Within DFT-PBEsol, Ruddlesden-Popper Sr₂SnO₄ in I4/mmm (biaxially strained by -2% in the (100) plane) is found to have a reciprocal of the direction-averaged inverse hole effective mass of 1.316 m_0, a strain-induced change in total energy of 11.30 meV/atom and an avg. in-plane stress (+ = tension) of -6.215 GPa.
Within PW91, FeAs₄ in C2/c (+4.5% biaxial (100) strain at constant perpendicular cell length) is found to have a calculated E_g of 0.0 eV.
A sheet of Bi2Te2Se (+1.5% biaxial strain in its plane) was studied in DFT (LDA), where its mean nearest-neighbour (NN) spacing equals 3.022 Å, its thickness d from the bottommost to the topmost atom equals 7.037 Å, its shortest Se–neighbor distance in the first coordination shell equals 3.055 Å and its maximum first-shell bond length around selenium equals 3.055 Å.
SrCo2As2 in I4/mmm was studied in DFT-PBEsol, where its volume per atom equals 18 Å³/atom.
HfSnS₄ in P3̄m1 was studied in HSE06@PBE, where its calculated minimum direct band gap equals 2.510 eV.
Pt in Im3̄m was studied in optB88-vdW, where its calculated E_g equals 0.0 eV. When Pt (phase not stated) is measured, the band gap is 0 eV (a metal, no gap).
BaSrAs₄O₁₂ in P2/m was studied in MACE-MPA-0 (machine-learned potential), where its volume per atom equals 14 Å³/atom.
InSbSe₃ in R3m (+1.5% biaxial (0001) strain at constant perpendicular cell length) was studied in mBJ, where its calculated minimum direct band gap equals 0.939 eV. As measured, unstrained InSbSe3 (Pnma) has a band gap of 0.92 eV (optical measurement).
WZ InP was studied in DFT (LDA), where its C33 equals 140.5 GPa, its C44 equals 27.98 GPa, its Poisson's ratio (Voigt–Reuss–Hill average) equals 0.296, its theoretical Vickers hardness (H_v, empirical model) equals 5.126 GPa, its longitudinal sound velocity v_l (polycrystalline) equals 4.879 km s⁻¹ and its transverse elastic wave velocity in the polycrystal equals 2.627 km s⁻¹. Experimentally, InP (F-43m) has a Poisson's ratio of 0.292 (isotropic average of measured elastic constants) and a longitudinal speed of sound of 4.99 km/s. Experimentally, InP (sphalerite, F-43m) has a Knoop hardness of 535 kgf/mm² (H15 load). Experimentally, InP (zincblende, F-43m) has a transverse speed of sound of 3.1 km/s (300 K).
SnGeSi₃ in R3m was studied in DFT-PBE, where its ΔE_f equals 0.1 eV per atom.
Within MACE-MPA-0 (machine-learned potential), theta-CuGa₂ (biaxially strained by -0.75% in the (001) plane) is found to have a volume per atom of 16 Å³/atom. In the lab, unstrained CuGa2 (P4/mmm) shows a volume of 15.59 Å³/atom (diffraction).
Within DFT-PBEsol, alpha-Si₃N₄ in P31c is found to have a volume per atom of 11 Å³/atom. As measured, it has a volume of 10.49 Å³/atom (diffraction).
Within PW91, Mg₂CdZnO₄ in P4mm (under uniaxial strain of +1.6% in the [110] direction) is found to have a strain-induced change in total energy of 1.405 meV/atom and a uniaxial stress (tension positive) of 2.583 GPa.
Cd5S2SeTe2 in I-4m2 was studied in DFT-PBE, where its volume per atom equals 31 Å³/atom.
Within r2SCAN+rVV10, Pt₂Cu in I4/mmm (remark: doubtful: it includes the strain energy of another functional's geometry) is found to have a ΔE_f of -0.1 eV per atom.
hexagonal NiSe (5 GPa) was studied in DFT (LDA), where its density of states within about 0.2 eV of the Fermi energy equals 0.581 states/eV per atom and its ⟨v_F⟩ equals 4.438 10⁵ m/s.
WMoSSe3 in Pmn21 (+1% biaxial strain in the (010) plane) was studied in GFN1-xTB (tight binding), where its reciprocal of the direction-averaged inverse hole effective mass equals 1.185 m_0.
Within HSE06@PBE, Ba₂ZrSnO₆ in Fm3̄m is found to have a calculated E_g of 6.1 eV. In the lab, BaZr0.5Sn0.5O3 (alloy, Pm-3m) shows a band gap of 4.2 eV (UV-vis diffuse reflectance at room temperature).
Within revPBE, Sn₂HfTiO₆ in Amm2 (+2.4% [001] uniaxial strain, lateral dimensions fixed) is found to have a reciprocal of the direction-averaged inverse hole effective mass of 0.529 m_0.
MgAl₂O₄ spinel (-1.5% biaxial (001) strain at constant perpendicular cell length) was studied in PBEsol+D3, where its strain-induced change in total energy equals 5.535 meV/atom and its avg. in-plane stress (+ = tension) equals -6.457 GPa.
Within PBE+rVV10L, α-PbO2-type SiO₂ is found to have a calculated E_g of 5.6 eV. Experimentally, SiO2 (phase not stated) has a band gap of 9.0 eV (indirect).
MgCdNF in P3m1 was studied in DFT-PBEsol, where its mass density equals 4.608 g/cc, its mean nearest-neighbour (NN) spacing equals 2.046 Å, its lattice parameter along the a axis equals 3.510 Å, its length of lattice vector c equals 5.735 Å and its mean distance between the Cd site and its first-shell neighbors equals 2.061 Å.
Within DFT-PBEsol, BaSrZr2S6 in P-6m2 (on the lattice of BaSrTi2S6) is found to have a density of states within about 0.2 eV of the Fermi energy of 0.198 states/eV per atom.
A sheet of GeSc2SeTe3 (+1% biaxial strain in its plane) was studied in rev-vdW-DF2 (remark: doubtful), where its electron affinity (EA) equals 4.9 eV.